DFT results

rock-salt SiC (Fm-3m); r²SCAN; mean atomic volume 8 Å³ per atom; vs lab value: SiC (R3m): volume 10.33 Å³/atom (diffraction)